zhangpeishanite (BaFCl), biaxially strained by +0.8% in the (001) plane; DFT-PBE; out-of-plane strain ε⊥ for the (001) orientation -0.891 %
AgRu2Rh (P3m1), at the lattice parameters of RhCo2Ag; DFT-PBEsol; electronic density of states near the Fermi level (within about 0.2 eV) 0.986 states/eV per atom; mean Fermi velocity ⟨vF⟩ 3.949 10⁵ m/s
3R-MoSSe (R3m), biaxially strained by -2% in the (0001) plane; GW (G₀W₀@PBE); calculated band gap Eg 1.08 eV [experimental value: MoSSe (P3m1): band gap = 1.96 eV (film, 1 layer, 13 K, scanning tunnelling spectroscopy)]
GaAg6Sb (Pmm2); SevenNet-l3i5 (machine-learned potential); cell volume per atom 18.9 Å³/atom
scandium orthoaluminate (R3c); DFT-PBE; crystal density 3.969 g/cm^3; average nearest-neighbor distance 1.927 Å; lattice constant a 5.106 Å; cell length c 13.34 Å; average Sc-site bond length (6 nearest neighbors) 2.137 Å [experimental value: ScAlO3 (perovskite, Pnma): density = 4.28 g/cm³]
AlBNP (P-6m2), +1.5% shear strain between [1-100] and [11-20]; PET-MAD-S 1.6+D3(BJ) (machine-learned potential); E(ε) − E(0) 1.543 meV per atom; τ_shear 2.229 GPa
BST 50/50 (Fm-3m); DFT-PBE; cell volume per atom 12.7 Å³/atom
Al8Cu4Lu (I4/mmm), biaxially strained by -0.5% in the (001) plane; DFT-PBE; cell volume per atom 15.1 Å³/atom
ditantalum pentoxide (Cmmm), uniaxial ε_[010] = +2%, ε⊥ = 0; HSE06@PBE; calculated band gap Eg 3.97 eV [experimental value: unstrained Ta2O5 (phase not stated): band gap = 3.9 eV]
GaAl3N4 (P-43m); PW91; orientationally averaged effective hole mass (harmonic average) 0.625 mₑ
alpha-quartz SiO2 (P3221); DFT-HSE06; calculated band gap Eg 7.67 eV [experimental value: band gap = 9.0 eV (quartz, approximate)]
lanthanum pentaphosphide (P2_1/m), biaxially strained by -0.75% in the (001) plane; DFT-PBEsol (remark: doubtful: this method may have relaxed the cell to another structure than the given one); cell volume per atom 19.5 Å³/atom
Cs2PbSnBr5Cl (Amm2); PBE+D3; formation energy -1.78 eV per atom
Ga2NP (P3m1); PET-OMAD-S (machine-learned potential) (remark: without LO-TO splitting); highest phonon wavenumber at q = 0 (without LO–TO splitting) 550 cm-1
AlGaNAs (Pmm2), biaxially strained by +2.25% in the (001) plane; AM05; calculated band gap Eg 0.00 eV
Hf3GeO8 (Pmm2); DFT-PBE; cell volume per atom 11.2 Å³/atom
Cd3Zn3S5Se (Pmm2); DFT-r2SCAN (remark: doubtful: it includes the strain energy of another functional's geometry); formation energy -0.66 eV per atom
K2SbNbO6 (Pmm2), biaxially strained by -1% in the (100) plane; DFT-r2SCAN; calculated band gap Eg 1.48 eV
ZrTaNb4N6 (P3m1), at 15 GPa; DFT-PBE; lattice constant a 3.102 Å; cell length c 15.12 Å; crystal density 9.588 g/cm^3; average nearest-neighbor distance 2.179 Å; distance from zirconium to the closest atom in its first coordination shell 2.231 Å; first-shell Zr bond distance (max.) 2.252 Å
24R-carborundum (R3m), +0.75% [0001] uniaxial strain; Tersoff (force field); cell volume per atom 9.8 Å³/atom [experimental value: unstrained SiC (24-layer polytype, R3m): volume = 10.37 Å³/atom (diffraction)]
hafnium titanate (P-4m2); DFT-PBEsol; formation energy -3.21 eV per atom [experimental value: HfTiO4 (orthorhombic alpha-PbO2 type, disordered, Pbcn): formation enthalpy = -2034 kJ/mol (powder, 298 K, oxide-melt solution calorimetry with tabulated oxide enthalpies)]
TiLaKO4 (P4/nmm); MACE-MPA-0 (machine-learned potential); formation energy -3.15 eV per atom
AlInYN3 (P2_1); LDA (VWN); electron effective mass m* 0.38 mₑ
cubic scandium(III) nitride, biaxially strained by +3% in the (001) plane; DFT (LDA); E(ε) − E(0) 27.43 meV per atom; mean in-plane stress (negative in compression) 12.58 GPa